Computed values

At the HSE12 level, K3ScCl6 (space group R-3) (+0.8% uniaxial strain along [0001]) shows a theoretical minimum direct energy gap of 6.418 eV, a strain-induced change in total energy of 0.111 meV atom⁻¹ and a uniaxial tensile stress (negative in compression) of 0.147 GPa. At the mBEEF level, K2NaAs (space group F-43m) shows a theoretical minimum direct energy gap of 1.402 eV. According to rev-vdW-DF2, beta-GaS (space group P63/mmc) has a theoretical minimum direct energy gap of 1.444 eV. In the lab, GaS (P63/mmc) shows a smallest direct gap of 3.1 eV (hexagonal layered). At the HSE06+D3(BJ) level, MgTe (magnesium telluride) (space group R-3m) (-1% uniaxial strain along [11-20]) shows a theoretical minimum direct energy gap of 3.002 eV. Measurements on unstrained MgTe (F-43m) find a band gap of 3.5 eV (quoted in the Experimental column of Table 1). According to LDA (VWN), Sr2AlNbO6 (space group Fm-3m) (+4.5% uniaxial strain along [111], other dimensions held) has a theoretical minimum direct energy gap of 2.817 eV. According to rSCAN, hexagonal barium bromide (+1.5% uniaxial strain along [1-100]) has a theoretical minimum direct energy gap of 4.212 eV. According to SCAN+rVV10, AlBN2 (space group Cm) (+1% biaxial strain in the (010) plane) has a theoretical minimum direct energy gap of 3.248 eV. At the HSE06+D3(BJ) level, YZnNS (space group R-3m) shows a theoretical minimum direct energy gap of 1.929 eV.